When tetragonal In2Al intermetallic (space group I4/mmm) is calculated with optB88-vdW, the density of states within about 0.2 eV of the Fermi level is 0.472 states/eV per atom.
We ran RPBE on Mg3F2Br4 (space group I4/mmm) (-1.2% biaxial strain in the (001) plane) and found that its computed band gap is 3.55 eV.
We ran DFT-r2SCAN on cubic NbNiSi (niobium nickel silicide) (space group F-43m) and found that its density of states within about 0.2 eV of the Fermi level is 0.836 states/eV per atom and its mean Fermi velocity is 3.438 10⁵ m/s.
When orthorhombic Nb3WO8 (niobium tungsten oxide) (space group Cmmm) is calculated with DFT (LDA), the formation energy is -2.82 eV per atom.
We ran TASK on In2AlPAs2 (space group Imm2) (+1.5% shear strain between [010] and [001]) and found that its hole mass (harmonic mean over directions) is 0.235 m_e.
We ran GLLB-SC on Mo4S3Se2Te3 (space group Pm) (+3% biaxial strain in the (001) plane) and found that its hole mass (harmonic mean over directions) is 0.939 m_e.
We ran PBE+D3(BJ) on Hf3NbS8 (space group P2/m) (+3% uniaxial strain along [010], other dimensions held) and found that its energy relative to the unstrained cell is 8.044 meV/atom and its uniaxial stress, positive in tension is 4.144 GPa.
When rhombohedral VFeO3 (vanadium iron oxide) (space group R32) is calculated with RPBE, the density of states within about 0.2 eV of the Fermi level is 0.732 states/eV per atom, the spin polarisation near the Fermi level is 19.08 % and the largest spin moment on one atom is 3.604 μB.
When Ga0.75Al0.25As (alloy, F-43m) is measured, the band gap is 1.81 eV (film, 300 K, direct, reflectivity). When rhombohedral ordered Ga0.75Al0.25As (space group R3m) is calculated with DFT-PBE, the computed smallest direct gap is 0.697 eV.
In the lab, unstrained BN (F-43m) shows a volume of 5.91 Å³/atom (diffraction). When w-boron nitride (space group P63mc) (+1.5% uniaxial deformation along [0001]) is calculated with MACE-MPA-0 (machine-learned potential), the volume is 5.9 Å³ per atom.
When defect chalcopyrite CdGa2Se4 (space group I-4) (+4.5% biaxial strain in the (001) plane, other dimensions held) is calculated with DFT (LDA), the energy relative to the unstrained cell is 24.22 meV/atom and the mean in-plane stress, positive in tension is 3.182 GPa.
We ran HSE06@PBE on Si6GeC5 (space group P31m) (+2% biaxial strain in the (0001) plane) and found that its computed smallest direct gap is 2.604 eV.
When MnZnPI (space group Cm) (+2.25% biaxial strain in the (010) plane) is calculated with DFT-PBE, the density of states within about 0.4 eV of the Fermi level is 0.181 states/eV per atom, the largest spin moment on one atom is 3.942 μB, the energy relative to the unstrained cell is 3.469 meV/atom and the mean in-plane stress, positive in tension is 0.958 GPa.
When rhombohedral In2AlGaO6 (indium aluminum gallium oxide) (space group R3) is calculated with DFT-PBE, the lattice constant a is 5.265 Å, the lattice constant c is 13.80 Å, the density is 6.353 g/cm³, the mean distance to the nearest neighbour is 1.976 Å, the shortest distance from Ga to its first shell of neighbours is 1.967 Å and the longest distance from Ga to its first shell of neighbours is 2.138 Å.
When orthorhombic Hf2CoNi3Si4 (hafnium cobalt nickel silicide) (space group C222) (under biaxial strain of +1.5% in the (001) plane) is calculated with SevenNet-0 (machine-learned potential), the energy relative to the unstrained cell is 4.524 meV/atom and the mean in-plane stress, positive in tension is 3.586 GPa.
We ran MACE-MPA-0 (machine-learned potential) on tetragonal La6CdInC2 (lanthanum cadmium indium carbide) (space group P4/mmm) (ε_biax = +2.4% in the (110) plane, all other strains zero) and found that its energy relative to the unstrained cell is 10.69 meV/atom and its mean in-plane stress, positive in tension is 2.447 GPa.
We ran SevenNet-0 (machine-learned potential) on Nb (space group Fm-3m) (remark: doubtful: the cell is unstable against strain in DFT) and found that its elastic constant C11 is 159.5 GPa, its elastic constant C12 is 172.3 GPa and its elastic constant C44 is -11.72 GPa.
We ran HSE06@PBE on orthorhombic Au2Na4SbAs (space group Amm2) and found that its computed band gap is 0.76 eV.
When AgCuBr2 (space group R-3m) is calculated with GFN1-xTB (tight binding) (remark: doubtful), the hole mass (harmonic mean over directions) is 1.937 m_e.
We ran MACE-MPA-0 (machine-learned potential) on ZrTi3N4 (space group Pm-3m) (-2% uniaxial strain along [001]) and found that its volume is 10.3 Å³ per atom.
We ran DFT-PBE on orthorhombic Ga4In4Se6TeS (space group Amm2) (+1% uniaxial deformation along [010]) and found that its longest distance from S to its first shell of neighbours is 2.332 Å and its mean transverse strain is -0.243 %.
When Ag10Cu2Sn3Sb (space group Pm) is calculated with DFT-PBE, the formation energy is 0.03 eV per atom.
We ran GFN1-xTB (tight binding) on trigonal MoW3S4Se4 (space group P3m1) (ε_biax = -3% in the (0001) plane, all other strains zero) (remark: doubtful) and found that its hole mass (harmonic mean over directions) is 1.263 m_e.
We ran DFT-PBEsol on tetragonal NaMn2InTe4 (sodium manganese indium telluride) (space group I-42m) and found that its mean electron effective mass is 0.92 electron masses.